How well do first-principles methods describe CHKN2 (P212121)?

Volume: calculated: r2SCAN+rVV10 13.9 Å³/atom | lab: 14.52 Å³/atom (diffraction)